Calculations on GaTa₄Zn (P4/mcc, no. 124) with r2SCAN meta-GGA yield a V/N of 17 A^3/atom. With r2SCAN+rVV10, we obtain for Au₂Bi₃ (P6₃/mmc, no. 194) a V/N of 27 A^3/atom. With r2SCAN meta-GGA, we obtain for Hf₂Mg₂Pt₃ (R3̄m, no. 166) a V/N of 19 A^3/atom. Calculations on MgRuY (P6̄2m, no. 189) with r2SCAN meta-GGA yield a V/N of 20 A^3/atom. Calculations on AuK₃O₃ (P2₁/c, no. 14) with r2SCAN meta-GGA yield a V/N of 18 A^3/atom. Calculations on CaO₄Sr₃ (Cmmm, no. 65) with r2SCAN meta-GGA yield a V/N of 16 A^3/atom. Calculations on C₁₂H₈ClNO₂S₂ (P1̄, no. 2) with r2SCAN+rVV10 yield a V/N of 11 A^3/atom. Calculations on P₆Y₅Zr (C2/m, no. 12) with r2SCAN meta-GGA yield a V/N of 22 A^3/atom. With r2SCAN meta-GGA, we obtain for Ag₂F₃K (Cmc2₁, no. 36) a V/N of 16 A^3/atom. With r2SCAN+rVV10, we obtain for C10H8Cu3I3N2S (P-1) a V/N of 14 A^3/atom. With r2SCAN+U, we obtain for CsF₆SrV (Imma, no. 74) a V/N of 18 A^3/atom. Calculations on CoFe (P2₁/m, no. 11) with r2SCAN meta-GGA yield a V/N of 11 A^3/atom. In the lab, CoFe (Pm-3m) shows a volume of 11.66 Å³/atom (diffraction).